Benchmark for NaNdGa4Se8 (Fddd)

### Volume
| source | value | notes |
|---|---|---|
| r2SCAN+rVV10 | 25.1 Å³/atom | calculated |
| lab | 25.09 Å³/atom | 293 K, diffraction |